Formula, Space group, Method, Volume [Å³ per atom], experiment
Sc3Sb2S, P-3m1, r2SCAN, 23, -
PbAlO3, Pm-3m, HSE06, 10, -
MoPt3, I4/mmm, EAM (force field), 15, -
BaCaZn, P4/nmm, r2SCAN, 36, -
Sc2CoSi2, P4/mbm, PBEsol, 15, -
ZrSn3O8, I-42m, HSE06, 11, -
CaSc4Ga5, P4/mmm, PBEsol, 19, -
Sc4FeZn3, P4/mmm, PBEsol, 17, -
chalcopyrite CuBSe2, -, HSE06, 17, -
Ti2GaSi3, Amm2, r2SCAN, 15, -
Li2YLuPt2Ge2, P-4m2, HSE06, 17, -
K2CdO2, Pbcn, LDA, 18, volume 19.20 Å³/atom (diffraction)